Computed values

Y$_2$Zr$_2$S$_7$ (space group C2/m, #12) | HSE06 hybrid DFT | mean distance between the S site and its first-shell neighbors: 2.629 Å
ordered NiMo$_{0.75}$W$_{0.25}$O$_4$ (space group C2, #5) | HSE06 hybrid DFT | calculated band gap: 2.9 eV
Ga$_6$AlP$_6$As (space group R3m, #160), under 2 GPa pressure | r2SCAN meta-GGA | volume per atom: 20 Å3/atom
Cu$_3$TeO$_3$F$_3$ (space group R3, #146) | r2SCAN meta-GGA | DOS near E$_F$ (about ±0.2 eV): 0.474 states/eV per atom | degree of spin polarisation around E$_F$: -99.76 % | maximum atom-resolved spin moment: 0.645 μ_B
CuMn$_3$Ag$_2$ (space group Pm, #6) | HSE06 hybrid DFT | magnetic moment per atom: 0.7 μ_B/atom
CeV2 (space group P6/mmm) | DFT-LDA | DOS near E$_F$ (about ±0.2 eV): 1.787 states/eV per atom | average band velocity magnitude at E$_F$: 2.371 10⁵ m/s
Zr$_3$Fe$_2$Co (space group P4/mmm, #123) | PBEsol+DMFT | long-time d-shell moment in the paramagnet (maximum over sites): 0.407 μ_B | maximum equal-time d-shell moment: 1.720 μ_B | effective mass enhancement: 1.608
α-vanadium(V) oxide (space group Pmmn, #59), applied [010]–[001] shear of +2.25% | r2SCAN meta-GGA | strain energy: 0.795 meV per atom | tangential stress: 0.900 GPa
Na$_4$Li$_4$HfSnO$_8$ (space group P$\bar{1}$, #2) | r2SCAN meta-GGA (remark: doubtful) | hole effective mass (harmonic mean over directions): 1.569 m_0
Pb3ZnSSe3 (space group Amm2), at 0.5 GPa | evGW0@r2SCAN | calculated min. direct gap: 0.921 eV
TbPtAs (space group F$\bar{4}$3m, #216) | PET-OMat-S (machine-learned potential) | longitudinal wave velocity of the polycrystalline aggregate: 3.797 km s⁻¹ | isotropic aggregate V$_S$: 1.886 km s⁻¹ | elastic Debye temperature θ$_D$: 224.0 K
ordered Hf$_{0.75}$Ti$_{0.25}$Se$_{1.25}$Te$_{0.75}$ (space group P3m1, #156) | r2SCAN+D3(BJ) | calculated band gap: 0.0 eV
ordered PtSSe$_{0.5}$Te$_{0.5}$ (space group Cm, #8) | rev-vdW-DF2 | volume per atom: 20 Å3/atom
C$_{14}$H$_{14}$Cl$_2$N$_2$O$_4$Pt (space group C2/c, #15), under 1.5 GPa pressure | PET-OMat-S+D3(BJ) (machine-learned potential) | volume per atom: 10 Å3/atom [lab value: C14H14Cl2N2O4Pt (C2/c) at ambient pressure: volume = 10.99 Å³/atom (150 K, diffraction)]
Ga$_2$AlB$_2$P$_5$ (space group R3m, #160), -1% strain applied along the [0001] axis | HSE06 hybrid DFT | calculated min. direct gap: 1.609 eV
Gd$_6$CoTe$_2$ (space group P$\bar{6}$2m, #189), -2% strain applied along the [0001] axis | DFT (PBEsol) | magnetic moment per atom: 5.0 μ_B/atom
Sn$_2$ZrS$_4$Te$_2$ (space group P$\bar{3}$m1, #164) | r2SCAN+rVV10 | volume per atom: 26 Å3/atom
Ag$_8$Ga (space group I4/mmm, #139) | r2SCAN meta-GGA | volume per atom: 17 Å3/atom
ordered HgSe$_{0.75}$S$_{0.25}$ (space group P$\bar{1}$, #2) | r2SCAN+D4 (remark: doubtful: it includes the strain energy of another functional's geometry) | enthalpy of formation: -0.2 eV/atom
HgGa$_2$S$_2$Se$_2$ (space group P1, #1) | DFT (PBEsol) | volume per atom: 24 Å3/atom
PdS$_2$Cl$_6$ (space group P$\bar{1}$, #2) | PET-MAD-S 1.6 (machine-learned potential) (remark: doubtful: it includes the strain energy of another functional's geometry) | enthalpy of formation: -0.4 eV/atom
Ni$_2$PtMn (space group Pmmm, #47) | r2SCAN meta-GGA (remark: doubtful) | volume per atom: 13 Å3/atom
CsPbBr3 (space group Cmcm), -2% uniaxial strain along [100] | PET-OMat-S (machine-learned potential) | strain energy: 1.093 meV per atom | uniaxial normal stress (compression negative): -0.428 GPa
FrKNaAuTe$_2$ (space group P3m1, #156) | DFT (PBEsol) | volume per atom: 35 Å3/atom
TiAl7 (space group Fm-3m), +2% biaxial strain in the (001) plane | PET-OMat-S (machine-learned potential) | volume per atom: 17 Å3/atom
TaMn$_2$In (space group P4/mmm, #123), ferromagnetic (001) planes stacked antiferromagnetically | DFT (PBEsol) | lattice parameter a: 3.096 Å | c-axis lattice parameter: 6.053 Å | density ρ: 11.61 g/cm³ | average nearest-neighbor distance ⟨d$_{NN}$⟩: 2.625 Å
KLuO$_2$ (space group R$\bar{3}$m, #166) | DFT (PBEsol) | density ρ: 6.781 g/cm³ | average nearest-neighbor distance ⟨d$_{NN}$⟩: 2.374 Å | lattice parameter a: 3.364 Å | c-axis lattice parameter: 18.44 Å | Lu-site bond length averaged over the 6 nearest neighbours: 2.252 Å
Co$_3$Ir (space group Immm, #71) | RPA@PBEsol (remark: doubtful: it includes the strain energy of another functional's geometry) | enthalpy of formation: 0.1 eV/atom
NbW$_3$S$_7$Te (space group P3m1, #156) | GFN1-xTB (tight binding) (remark: without LO-TO splitting) | highest-frequency Γ mode without LO–TO splitting: 443 cm⁻¹
Y2HfO5 (space group Cmcm), -1.2% biaxial strain in the (001) plane | r2SCAN meta-GGA | longest Hf–neighbour distance in the first coordination sphere: 2.163 Å | lattice strain perpendicular to the (001) planes: 0.873 %
rock salt cadmium selenide, applied [110]–[001] shear of +3.6% | DFT (PBEsol) | DOS near E$_F$ (about ±0.2 eV): 0.295 states/eV per atom | average band velocity magnitude at E$_F$: 4.191 10⁵ m/s | strain energy: 2.182 meV per atom | tangential stress: 0.920 GPa
BaAl2O4 (space group P6322), -1.2% biaxial strain in the (0001) plane | DFT (PBEsol) | volume per atom: 15 Å3/atom [lab value: unstrained BaAl2O4 (P6322): volume = 14.88 Å³/atom (diffraction)]